Compound; Symmetry; Case; measured; Method; Remark; Result
CCl2F2; Fdd2; under 6 GPa pressure; CCl2F2 (Fdd2): a = 10.168, b = 14.964, c = 5.1 Å (1.5 K, powder neutron diffraction, on the paper's own axes); r²SCAN+D3(BJ); -; "lattice constant a 9.187 Å; lattice constant b 13.36 Å; lattice constant c 4.856 Å; density 2.695 g/cm³; mean distance to the nearest neighbour 1.496 Å; shortest distance from F to its first shell of neighbours 1.334 Å"
FeNi3Al4; P4/mmm; -; -; DFT-PBEsol; without LO-TO splitting; top optical phonon 371 cm⁻¹
KRhSe2; P-3m1; -; -; DFT-PBEsol; -; "elastic constant C13 33.67 GPa; elastic constant C33 84.94 GPa; elastic constant C44 27.17 GPa; Poisson's ratio (Hill average) 0.276; longitudinal speed of sound in a polycrystal 4.253 km/s; transverse speed of sound in a polycrystal 2.367 km/s"
K2GaF5; P4/mmm; -; -; PBEsol+D3(BJ); -; computed smallest direct gap 5.542 eV
Cd2Mg2ZnSe5; R3m; -; -; Hartree-Fock; -; volume 28.5 Å³ per atom
Ca3Al4Sn2; P-62m; -; -; DFT-r2SCAN; -; energy of formation -0.45 eV per atom
Mg2CdZn3O6; P3m1; +1.6% isotropic strain within the (10-10) plane; -; DFT (LDA); -; "energy relative to the unstrained cell 5.254 meV/atom; mean in-plane stress, positive in tension 5.292 GPa"
1T-SnS2; -; under 1.5 GPa pressure; SnS2 (P-3m1): thermal conductivity 3.45 W/(m K) (nanostructure, 16 nm, in the basal plane, 295 K, microfabricated thermoelectric measurement platform); r²SCAN+D3(BJ); -; "lowest optical phonon at the zone centre (negative if imaginary) 214.2 cm⁻¹; mean lattice thermal conductivity at 300 K 12.62 W/(m K); lattice thermal conductivity across the c axis at 300 K 16.95 W/(m K); mean lattice thermal conductivity at 300 K with a single isotope of each element 12.96 W/(m K)"
Li2ZnGeTe4; I-4; -; -; PBEsol+D3(BJ); doubtful: it includes the strain energy of another functional's geometry; energy of formation -0.40 eV per atom
In2SnS; I-42d; +2.25% [110] uniaxial strain; -; PET-OMat-S (machine-learned potential); -; lowest optical phonon at the zone centre (negative if imaginary) 33.11 cm⁻¹
delta-AuSn; -; -1% [0001] uniaxial strain; -; DFT-HSE06; -; "density of states within about 0.2 eV of the Fermi level 0.312 states/eV per atom; mean Fermi velocity 11.65 10⁵ m/s; energy relative to the unstrained cell 1.089 meV/atom; uniaxial stress, positive in tension -1.324 GPa"
In2AlAsSb2; P3m1; +1% isotropic strain within the (0001) plane; -; DFT-PBEsol; -; lowest optical phonon at the zone centre (negative if imaginary) 24.33 cm⁻¹